Simulation summary

Compound  Symmetry  System  Method  Volume per atom [A^3/atom]  experimental value
SnPb₃S₄  Cmmm, #65  at 2 GPa  CHGNet 0.3.0 (machine-learned potential)  25.4  -
Ru₄Pt  P3̄m1, #164  -  GGA-PBE  14.2  -
TiSiC₂  Cm, #8  at 6 GPa  r²SCAN  11.4  -
GeZrO₃  Amm2, #38  -  GGA-PBE  14.4  -
Ba₂ZnSeO₆  Fm3̄m, #225  -  GGA-PBE  13.3  -
ordered Sn₀.₈₇₅Ge₀.₁₂₅  P4̄3m, #215  -  GGA-PBE  34.8  -
AlBN₂  Pmc2₁, #26  +3% uniaxial strain along [100]  r²SCAN  8.2  -
RuRhAl₂  P4/mmm, #123  -1% uniaxial strain along [110]  GGA-PBE  13.5  -
Li₂NiFeO₄  I4̄m2, #119  -  MACE-MPA-0 (machine-learned potential)  9.2  -
HTaS₃  R3m, #160  at 2 GPa  MS2  21.8  -
ordered Hf₀.₄Zr₀.₆N  I4/mmm, #139  -  GGA-PBEsol  11.6  -
ordered Cd₀.₂Zn₀.₈S₀.₆Se₀.₄  R3m, #160  -  r2SCAN+rVV10  21.6  -
CaSnCdO₃  P4mm, #99  -  LDA  15.5  -
bcc Au  -  -  revPBE  18.7  Au (Fm-3m): volume 16.88 Å³/atom (293 K, diffraction)
ZnGeN₂  P3m1, #156  -  LDA  11.2  ZnGeN2 (Pna21): volume 11.40 Å³/atom (diffraction)
2H-WSe₂  P6₃/mmc, #194  +0.75% biaxial strain in the (0001) plane  GFN1-xTB (tight binding)  19.1  unstrained WSe2 (P63/mmc): volume 20.15 Å³/atom (diffraction)
Hf2AlTiC4  Pmmm  +1% uniaxial strain along [100]  LDA  11.0  -
W₂AuAl₅  P4/mmm, #123  +1% biaxial strain in the (001) plane  PET-MAD-S 1.6 (machine-learned potential)  15.5  -
Ta4VC5  R-3m  -  GGA-PBEsol  10.6  -
GaB₅N₃P₃  P3m1, #156  at 4.5 GPa  r2SCAN+rVV10  9.5  -
β-InSe  P63/mmc  at 2 GPa  PET-OMat-S+D3(BJ) (machine-learned potential)  27.7  -
ordered Sn₀.₂₅Si₁.₂₅Ge₀.₅C  Cm, #8  -  GGA-PBEsol  14.2  -
AlN  -  -1% uniaxial strain along [0001]  MEAM (force field)  10.4  unstrained AlN (P63mc): volume 10.43 Å³/atom (diffraction)
TiTa₂Nb₂Ru₅  P4/mmm, #123  at 5 GPa  SevenNet-0 (machine-learned potential)  15.5  -